Formula	Symmetry	System	lab value	Method	Remark	Average volume per atom [Å3/atom]
AlGeO3	No. 162	-	-	LDA	-	11
TiWCrC3	No. 156	-	-	r2SCAN	-	10
Si2GeSn	No. 42	under 1 GPa	-	PET-OMat-S (machine-learned potential)	-	26
HfTi3CN	No. 38	-	-	SOGGA	-	13
MgPbSi2Sb4	I-4	-	-	PBEsol	-	30
Ca2TiSnO6	No. 225	-	-	MACE-MPA-0 (machine-learned potential)	-	13
Sc2RhAu	No. 123	-	-	LDA	-	17
HgMnSeTe	No. 156	-	-	PBEsol	not the ground state	29
AlIn3S2Se4	Cm	-	-	r2SCAN	-	32
TaRhCo	No. 194	-	-	HSE06	-	13
La2AgIn3	No. 156	under 3 GPa	-	PBEsol	-	25
TaMo3	No. 71	-	-	r2SCAN+SOC	-	16
Pt2Ge2TeS	P21	at 5 GPa	-	PET-OMAD-S (machine-learned potential)	-	18
PbTiF6	Fm-3m	+3% uniaxial strain along [001]	-	PBEsol	-	21
A15 Ta3Sn	-	-1.5% axial strain in the [111] direction	unstrained Ta3Sn (Pm-3n): volume 18.36 Å³/atom (diffraction)	PBEsol	-	18
Ni2SeO	Fmmm	-	-	PET-MAD-S 1.6 (machine-learned potential)	-	14
CuInSiTe3Se	No. 1	-	-	PET-OMAD-S (machine-learned potential)	-	28
Hf2V2CN2	Imm2	-	-	r2SCAN	-	12
LaY2Cd3	No. 164	-	-	r2SCAN	-	28
Sn6STe5	No. 164	biaxially strained by -4.5% in the (10-10) plane	-	N12	-	29
In4GaSb5	No. 44	-	-	HSE06	-	34
Ge3SbGaTe6	No. 160	-	-	vdW-DF3-opt1	-	28
Sc7InO12	No. 6	-	-	SevenNet-0 (machine-learned potential)	-	11
NaGaSnS4	No. 82	-	-	r2SCAN	-	26
Pt7Sn	Fm-3m	-	-	HSE06	-	16
InGa2As3	No. 119	-	-	SG4	-	24
IrRh	No. 187	-	-	HSE06	-	14
Cu2CdTiS4	No. 121	-1% axial strain in the [100] direction	-	PBEsol	-	19
tricopper silicide	No. 194	-	-	HSE06	-	12
Al6PAs5	C222	-	-	OFR2	-	22
Ir2CuZn	P4mm	-	-	PET-MAD-S 1.6 (machine-learned potential)	-	13
SrAg2Zn2	No. 139	-	-	r2SCAN	-	22